Computed values

Compound; Space group; System; Method; Result; lab value
rock-salt ScS; -; -; DFT (PBE); "density of states within about 0.2 eV of the Fermi level 0.541 states/eV per atom; mean Fermi velocity 7.139 10⁵ m/s"; -
hexagonal CrVS4; P-6m2, no. 187; -; LDA (VWN); "density of states within about 0.2 eV of the Fermi level 0.502 states/eV per atom; largest spin moment on one atom 0.000 μB"; -
orthorhombic PtPdSi2; Pmn21, no. 31; -; DFT-LDA; density of states within about 0.2 eV of the Fermi level 0.249 states/eV per atom; -
GdN; Fm-3m; -3% biaxial strain in the (001) plane; DFT (PBE); "density of states within about 0.2 eV of the Fermi level 0.074 states/eV per atom; spin polarisation near the Fermi level 59.57 %; largest spin moment on one atom 6.938 μB"; GdN (Fm-3m): ordered moment = 7 μB (film, 79.4 nm, for Gd, SQUID saturation magnetisation)